Formula  Symmetry  System  experiment  Functional  Cell volume per atom [Å3/atom]
scandium tantalate  I-4m2, #119  [001] axis strained uniaxially by -1.5%  -  OFR2  13.0
Ca2Sn3O8  C2/m, #12  [010] axis strained uniaxially by -2%  -  r²SCAN  13.7
Co3PtMn4  Im-3m  -  -  r2SCAN+rVV10  12.4
KHg2BSe2S2  Pmn21, #31  -  -  r²SCAN  23.9
hexagonal indium nitride  -  -  volume 15.39 Å³/atom (diffraction)  PET-OMAD-S (machine-learned potential)  15.5
Ga3AlN3P  R3m  -1% biaxial strain in the (0001) plane  -  MACE-MPA-0 (machine-learned potential)  13.3
In2Al2P3As  R3m, #160  -1.5% biaxial strain parallel to (0001)  -  r²SCAN  23.1
Au2Ag8InSb  C2/m, #12  at 2.5 GPa  -  GGA-PBEsol  17.3